Calculated properties

crystal	symmetry	case	theory	remark	result	measured
ordered Ta₀.₅Nb₀.₅P	P1, no. 1	-	DFT-PBE	-	atomic volume 16 A^3/atom	-
VPtNi	Imm2, no. 44	-	DFT-PBEsol	-	electronic DOS in a window of about ±0.2 eV centered on the Fermi energy 0.830 states/eV per atom; average Fermi velocity 3.494 10⁵ m/s	-
ordered ScIn₀.₅Al₀.₅O₃	R3, no. 146	-	DFT-PBE	without LO-TO splitting	top zone-centre optical mode 628 cm⁻¹	-
monoclinic yttrium oxide	-	-	HSE06@PBE	-	calculated band gap E_g 5.8 eV	Y2O3 (cubic, Ia-3): band gap 5.6 eV
cubic lanthanum titanium trioxide	Pm3̄m, no. 221	under 4 GPa pressure	DFT-PBEsol	-	atomic volume 12 A^3/atom	LaTiO3 (Pm-3m) at ambient pressure: volume 12.05 Å³/atom (diffraction)
rock-salt lead telluride	Fm3̄m, no. 225	under 3 GPa pressure	DFT-r2SCAN	-	atomic volume 33 A^3/atom	PbTe (Fm-3m) at ambient pressure: volume 33.60 Å³/atom (diffraction)
GaAlSe₃	C2/m, no. 12	-	DFT-PBEsol	-	calculated lowest direct bandgap 0.282 eV	-
MnPdPtCo	P4mm, no. 99	-	DFT-PBE	-	ρ 12.37 g/cc; avg. NN distance r_NN 2.549 Å; cell length a 2.895 Å; c lattice constant 6.654 Å; mean Pd-site bond distance (CN = 13) 2.805 Å	-
CsAu₃Se₂	P3̄m1, no. 164	-	MACE-MPA-0 (machine-learned potential)	-	atomic volume 34 A^3/atom	volume 29.64 Å³/atom (diffraction)
CuTlSn₂As₄	I4̄, no. 82	under 3 GPa pressure	PET-MAD-S 1.6+D3(BJ) (machine-learned potential)	-	atomic volume 25 A^3/atom	-
Ga2Al2AsP3	Fmm2	+2% uniaxial strain along [010]	DFT-PBE	-	cell length a 7.869 Å; lattice constant b 8.029 Å; c lattice constant 11.02 Å; ρ 3.448 g/cc; avg. NN distance r_NN 2.400 Å; shortest Ga–X distance (X in the first shell) 2.390 Å	-
Ga2AlP3	I-4m2	-	optB88-vdW	doubtful: it includes the strain energy of another functional's geometry	relative energy E_rel (reference: C222 ordering) -0.391 meV/atom	-
rutile TiO2	P42/mnm	+1.5% biaxial strain in the (001) plane	DFT-PBE	-	cell length a 4.716 Å; c lattice constant 2.940 Å; ρ 4.058 g/cc; avg. NN distance r_NN 1.957 Å; shortest O–X distance (X in the first shell) 1.957 Å; longest O bond length in the first coordination shell 2.042 Å	unstrained TiO2 (rutile, P42/mnm): a = 4.594, c = 2.959 Å, density 4.25 g/cm³ (from X-ray cell)
MnSe	I-4m2	+2% biaxial strain in the (110) plane, other dimensions held	MACE-MPA-0 (machine-learned potential)	doubtful	maximum zone-centre phonon frequency ω_max of the modelled cell 179.7 cm⁻¹; strain energy per atom 5.890 meV/atom; mean in-plane stress σ_∥ (positive = tensile) 1.730 GPa	-
Mg2CdHg2Te5	I-4m2	+3% biaxial strain in the (110) plane, other dimensions held	DFT (LDA)	-	electron band mass 0.04 m0	-
cubic Laves phase CaPd₂	-	-	DFT-r2SCAN	-	compression modulus 105 GPa	-